Computed values

* CeTi2O6 [C2/m]: r2SCAN+rVV10 average volume per atom 12 A^3/atom [measured: CeTi2O6 (C2/c): volume 12.28 Å³/atom (diffraction)]
* MgZrO3 [R-3]: r2SCAN meta-GGA average volume per atom 12 A^3/atom
* Nb2B2C [R-3m]: GGA-PBE average volume per atom 10 A^3/atom
* TlBaScBr6 [P21]: r2SCAN meta-GGA average volume per atom 34 A^3/atom
* TaWO5(OH) [Cm]: r2SCAN+rVV10 average volume per atom 12 A^3/atom
* Cs4Pb4Cl3F9 [P4mm]: GGA-PBEsol average volume per atom 26 A^3/atom
* Zr6ReBi2 [P-62m]: GGA-PBEsol average volume per atom 22 A^3/atom
* MoB2 (molybdenum diboride) [P63/mmc]: r2SCAN meta-GGA average volume per atom 10 A^3/atom [measured: MoB2 (P6/mmm): volume 8.36 Å³/atom (diffraction)]
* Cs3PO4 (cesium phosphate) [Imm2]: r2SCAN meta-GGA average volume per atom 22 A^3/atom
* Be(N3)Cl [P2/c]: r2SCAN+rVV10 average volume per atom 14 A^3/atom
* CsK2Sb [Fm-3m]: r2SCAN+rVV10 average volume per atom 39 A^3/atom
* TiOsO3Cl2 [Pmmm], spin-paired calculation: r2SCAN meta-GGA average volume per atom 17 A^3/atom
* CuInCl4 [I-4]: rev-vdW-DF2 average volume per atom 26 A^3/atom
* BaBr2O4 [C2/m]: r2SCAN meta-GGA average volume per atom 18 A^3/atom
* Hf7Zn [Fmm2]: r2SCAN meta-GGA average volume per atom 21 A^3/atom
* 2H-tungsten sulfoselenide [P63mc]: r2SCAN+D4 average volume per atom 19 A^3/atom
* Y2CoRuGa [Imm2]: GGA-PBEsol average volume per atom 19 A^3/atom
* Tl3IBr2 [Cmcm]: r2SCAN+rVV10 average volume per atom 35 A^3/atom
* BaPd3HgS2 [R-3m]: GGA-PBE average volume per atom 24 A^3/atom
* CuAlTe2 (copper aluminum ditelluride) [I-42d]: r2SCAN+rVV10 average volume per atom 27 A^3/atom
* CaSn2N2 [P-3m1]: r2SCAN meta-GGA average volume per atom 18 A^3/atom
* Li2Au3Sn [P-3m1]: r2SCAN meta-GGA average volume per atom 17 A^3/atom
* Ba2ReO5(CN) [P4mm]: r2SCAN+rVV10 average volume per atom 17 A^3/atom
* YAuSe2 [R-3m]: r2SCAN+rVV10 average volume per atom 30 A^3/atom
* ordered BaSn0.75Si0.25O3 [Im-3m]: r2SCAN meta-GGA average volume per atom 13 A^3/atom
* PtCdIn [F-43m]: r2SCAN meta-GGA average volume per atom 22 A^3/atom
* Ca2ScP2F [P-3m1]: r2SCAN meta-GGA average volume per atom 20 A^3/atom
* Ba2ZnBr2Cl4 [I4/mmm]: r2SCAN+rVV10 average volume per atom 27 A^3/atom
* Hf7O10F8 [Pc]: HSE06 hybrid DFT average volume per atom 13 A^3/atom
* ordered Cs0.4Li0.6Br [C2/m]: r2SCAN+rVV10 average volume per atom 30 A^3/atom
* KIO2F2 (potassium difluoroiodate) [P-421m]: r2SCAN meta-GGA average volume per atom 18 A^3/atom [measured: KIO2F2 (Pca21): volume 17.53 Å³/atom (diffraction)]
* CsGeF3 [P21/m]: r2SCAN meta-GGA average volume per atom 23 A^3/atom